Calculated properties

Task: estimate the HSE03 result for monoclinic SOCl2 (No. 11) (under 2 GPa pressure).
Answer: calculated band gap E_g 3.98 eV

Task: estimate the TM result for hexagonal BaGe2Sn3 (No. 191).
Answer: density of states within about 0.2 eV of the Fermi energy 0.482 states/eV per atom

Q: What does r2SCAN give for tetragonal BaRh2GeAs (No. 107) (+3% biaxial strain in (001), no Poisson relaxation) (remark: without LO-TO splitting)?
A: The highest optical phonon frequency at Γ is 232 cm-1.

Measurements on InS (Pnnm) find a smallest direct gap of 2.58 eV (orthorhombic, single crystal, 10 K, optical absorption).
Q: What does PBEsol+D3(BJ) give for orthorhombic InS (No. 58) (remark: doubtful: the result may owe much to the strain of another method's geometry)?
A: The calculated smallest direct gap is 1.674 eV.

Task: estimate the EV93 result for In3Al2P2As3 (R3m) (+1% biaxial strain in the (0001) plane, other dimensions held).
Answer: calculated band gap E_g 0.93 eV

Q: What does r2SCAN give for orthorhombic ZnSiN2 (Pna21) (+0.5% biaxial strain in the (001) plane)?
A: The maximum first-shell Zn–neighbour separation r_max is 2.064 angstrom and the perpendicular strain ε_⊥ along the (001) normal is -0.231 %.

Task: estimate the r²SCAN+SOC result for tetragonal BaNiSn3 (No. 107) (biaxially strained by -2% in the (001) plane).
Answer: atomic volume 25.0 Å3/atom

Q: What does r2SCAN give for tetragonal Cd4HgSe5 (No. 82)?
A: The density is 5.987 g/cm^3, the average nearest-neighbor distance ⟨d_NN⟩ is 2.657 angstrom, the lattice parameter a is 9.714 angstrom, the length of lattice vector c is 6.144 angstrom and the mean bond length between the Se site and its 4 nearest neighbours is 2.660 angstrom.

Task: estimate the SevenNet-0 (machine-learned potential) result for tetragonal Mn2PtPd (No. 123) (remark: not the ground state).
Answer: C44 74.25 GPa, Poisson's ratio (Hill) 0.408, longitudinal wave velocity of the polycrystalline aggregate 4.240 km/s, aggregate shear-wave velocity V_S 1.670 km/s and Debye temperature Θ_D from the average sound velocity 227.4 K

Q: What does r2SCAN give for tetragonal SrCaZn (No. 129)?
A: The atomic volume is 34.8 Å3/atom.

Task: estimate the PBEsol result for rhombohedral YInSe2 (No. 166).
Answer: lowest zone-centre optic mode frequency (negative when imaginary) 52.78 cm-1

Q: What does LAK give for L12 TiCo3 (Pm-3m) (+1.2% biaxial strain in the (110) plane) (remark: doubtful)?
A: The magnetic moment per atom is 0.71 μB/atom.

Task: estimate the PET-MAD-S 1.6 (machine-learned potential) result for trigonal Be3Zn3S5Se (No. 156) (biaxially strained by -1% in the (0001) plane).
Answer: E_strained − E_unstrained 1.906 meV per atom and direction-averaged in-plane stress σ_ip (positive for tension) -1.768 GPa

Measurements on HfPtSi (Pnma) find a volume of 15.91 Å³/atom (diffraction).
Task: estimate the r2SCAN result for orthorhombic HfPtSi (No. 44).
Answer: atomic volume 16.5 Å3/atom

Task: estimate the HSE06 result for monoclinic PbCl2 (No. 11) (biaxially strained by +1% in the (100) plane) (remark: without LO-TO splitting).
Answer: highest optical phonon frequency at Γ 187 cm-1

Q: What does r²SCAN+D3(BJ) give for monoclinic LuSc3C2Cl4 (No. 6)?
A: The atomic volume is 18.5 Å3/atom.

Task: estimate the optB88-vdW result for trigonal ZrTa3Al2C2 (No. 156).
Answer: calculated band gap E_g 0.00 eV

Task: estimate the PBEsol result for trigonal GaAl7N8 (No. 156).
Answer: atomic volume 10.6 Å3/atom

Task: estimate the HSE06 result for orthorhombic LaZn4In (No. 65).
Answer: density of states within about 0.2 eV of the Fermi energy 0.232 states/eV per atom, Hill shear modulus 44.00 GPa, modulus of elasticity (Hill average) 108.7 GPa, Poisson's ratio (Hill) 0.236, longitudinal wave velocity of the polycrystalline aggregate 4.214 km/s and aggregate shear-wave velocity V_S 2.479 km/s

Q: What does PBEsol give for monoclinic ScAgSSe (No. 8) (biaxially strained by -1% in the (010) plane)?
A: The lowest zone-centre optic mode frequency (negative when imaginary) is 61.17 cm-1.

Experiment gives TiCo2Sn (Fm-3m) an ordered moment of 1.03 μB (for Co, Moment per Co).
Q: What does BEEF-vdW give for tetragonal TiCo2Sn (No. 139)?
A: The density of states within about 0.4 eV of the Fermi energy is 0.421 states/eV per atom, the spin polarization ratio near the Fermi energy is 32.02 % and the maximum local spin moment is 1.075 μB.

Q: What does SevenNet-0+D3(BJ) (machine-learned potential) give for monoclinic In3GaSe3S (No. 8) (under uniaxial strain of +1.5% in the [001] direction)?
A: The lowest zone-centre optic mode frequency (negative when imaginary) is 30.63 cm-1.

Q: What does LDA give for In2SnI4 (C2/m) (at 1.5 GPa) (remark: doubtful: the gap is so narrow that the bands may be crossed or inverted)?
A: The calculated band gap E_g is 0.14 eV.

In the lab, unstrained KTaO3 (Pm-3m) shows a smallest direct gap of 4.35 eV (single crystal, spectroscopic ellipsometry).
Q: What does LAK give for KTaO3 (Pm-3m) (+1.5% biaxial strain in the (110) plane, other dimensions held)?
A: The calculated smallest direct gap is 3.364 eV.

Task: estimate the PBEsol result for tetragonal Ga4PAs2Sb (No. 82) (under uniaxial strain of -1% in the [110] direction).
Answer: atomic volume 23.2 Å3/atom

Q: What does HISS+SOC give for monoclinic In3GaSeS3 (No. 6) (biaxially strained by -1% in the (001) plane)?
A: The calculated smallest direct gap is 2.995 eV.

Q: What does LDA (VWN) give for antiperovskite Mn3HgN (remark: not the ground state)?
A: The calculated band gap E_g is 0.00 eV.

Task: estimate the r2SCAN result for orthorhombic In5As3SO2 (No. 25) (under uniaxial strain of -1.6% in the [100] direction).
Answer: lattice parameter a 3.903 angstrom, unit-cell edge length b 12.53 angstrom, length of lattice vector c 5.873 angstrom, density 4.988 g/cm^3, average nearest-neighbor distance ⟨d_NN⟩ 2.317 angstrom and minimum first-shell distance around As 2.569 angstrom

Q: What does MACE-MPA-0 (machine-learned potential) give for tetragonal NaBiW2O8 (No. 82)?
A: The atomic volume is 13.9 Å3/atom.

Q: What does LDA+SOC give for LiIn2AsTe2 (I-4m2)?
A: The calculated smallest direct gap is 0.352 eV.

Task: estimate the r2SCAN result for rhombohedral MgSc2HfO6 (No. 148).
Answer: density 5.344 g/cm^3, average nearest-neighbor distance ⟨d_NN⟩ 2.061 angstrom, lattice parameter a 5.396 angstrom, length of lattice vector c 14.37 angstrom and mean bond length between the Sc site and its 3 nearest neighbours 2.051 angstrom

Task: estimate the PBEsol result for hexagonal TlCoCl3 (No. 194).
Answer: magnetic moment per atom 0.60 μB/atom